DFT results

crystal, space group, system, method, remark, result, experiment
cubic CdF₂, -, "-4.5% [110] uniaxial strain, lateral dimensions fixed", PBEsol, -, lowest optical phonon at the zone centre (negative if imaginary) 233.1 cm⁻¹; mean electronic relative permittivity 2.859; long-wavelength refractive index (mean over directions) 1.691, "unstrained CdF2 (Fm-3m): electronic permittivity = 2.4, refractive index = 1.5726 (at 632.8 nm)"
Ge2 Ni1 Ru1, "P2₁, monoclinic", +1% (010) biaxial strain, PBE, -, volume 13.9 Å³/atom, -
As1 O4 P1, "Pnma, orthorhombic", -, rev-vdW-DF2, -, volume 12.5 Å³/atom, volume = 12.71 Å³/atom (diffraction)
S8 Sn1 Ti2 W1, "C2/m, monoclinic", -, GFN1-xTB (tight binding), -, bulk modulus 32 GPa, -
B3P2As, I-4m2, -1% uniaxial strain along [100], PBEsol, doubtful, mean electron mass 0.32 m_e, -
S1 Se1 W1, -, sheet, PBE, doubtful, ionization energy 5.77 eV, -
Cs2 Li1 O4 V1, "Cmc2₁, orthorhombic", -, PBEsol, -, longest distance from Li to its first shell of neighbours 2.058 Å, -
Ca1 O3 Ti1, "P4mm, tetragonal", -, PBEsol, doubtful: it relaxed to a cell whose proportions differ from the given one's by over 8%, volume 11.7 Å³/atom, Ca1 O3 Ti1 (Pnma): volume = 11.17 Å³/atom (diffraction)
LiBiSn2O6, R3, at 8 GPa, PET-MAD-S 1.6+D3(BJ) (machine-learned potential), -, volume 11.7 Å³/atom, -
osbornite (TiN), -, under uniaxial strain of -3% in the [001] direction, r²SCAN, -, volume 9.3 Å³/atom, unstrained TiN (Fm-3m): volume = 9.51 Å³/atom (diffraction)
Na2TaNbO6, P4/mmm, -, PBEsol, -, shear modulus (Hill average) 112.5 GPa; Young's modulus (Hill average) 284.4 GPa; elastic constant C11 455.8 GPa; elastic constant C12 73.49 GPa; elastic constant C13 73.46 GPa, -
AlBNAs, P-6m2, -, SCAN, -, mean electron mass 0.26 m_e, -
As1 Ge1 Se1, -, sheet, PET-OMAD-S (machine-learned potential), -, energy of formation -0.12 eV/atom, -
Mg1 Ni2 P1, "Pnma, orthorhombic", under uniaxial strain of +1% in the [001] direction, PBE, -, density of states within about 0.4 eV of the Fermi level 0.384 states/eV per atom, -
Hf2 O8 Si1 Sn1, "Pmmm, orthorhombic", -, PBEsol, -, volume 11.3 Å³/atom, -
Sc2 Se1 Te2, -, sheet, PBEsol, -, theoretical smallest direct gap 1.043 eV, -